Simulation summary

| crystal | symmetry | case | theory | remark | bulk modulus K [GPa] | observed |
|---|---|---|---|---|---|---|
| CsFe2Sb2 | I4/mmm | - | PET-OMat-S (machine-learned potential) | doubtful: it relaxed to a cell whose proportions differ from the given one's by over 8% | 30 | - |
| BeCd3Se2Te2 | Pmm2 | - | r2SCAN meta-GGA | - | 50 | - |
| Mg₄Hg₂SeTe₅ | Cm | - | MACE-MPA-0 (machine-learned potential) | - | 34 | - |
| NaScPb₂O₆ | R3 | - | DFT (PBEsol) | - | 111 | - |
| FeIr₂Ga₃ | P4/mmm | on the lattice of FeCo2Ga3 | PET-OMat-S (machine-learned potential) | - | 359 | - |
| Sc₄Ag₂CuAl | R3̄m | - | DFT (PBEsol) | - | 91 | - |
| ScAgZnAl | F4̄3m | - | HSE06 hybrid DFT | - | 93 | - |
| MnFeCoNi | R3m | - | PET-OMat-S (machine-learned potential) | - | 25 | - |
| Ru₂CoPt₄Cu | P4/mmm | - | r2SCAN meta-GGA | doubtful | 225 | - |
| Zr6MnSn2 | P-62m | - | PET-OMat-S (machine-learned potential) | - | 103 | - |
| CrMnIrNi | Pmmm | - | PET-OMat-S (machine-learned potential) | not the ground state | 90 | - |
| CoSn | Pm3̄m | on the lattice of CoAl | DFT (PBEsol) | - | 491 | - |
| Pb₂AlNbO₆ | Fm3̄m | - | DFT (PBEsol) | - | 186 | - |
| Co₂NiGa | P4/mmm | on the lattice of Pt2NiGa | r2SCAN meta-GGA | - | 65 | - |
| LuLiSn2 | P4/nmm | on the lattice of LuZnSn2 | HSE06 hybrid DFT | - | 55 | - |
| YBO₃ | R3̄c | - | SevenNet-l3i5 (machine-learned potential) | - | 136 | YBO3 (monoclinic pseudo-vaterite, C2/c): bulk modulus 164 GPa (high-pressure powder XRD) |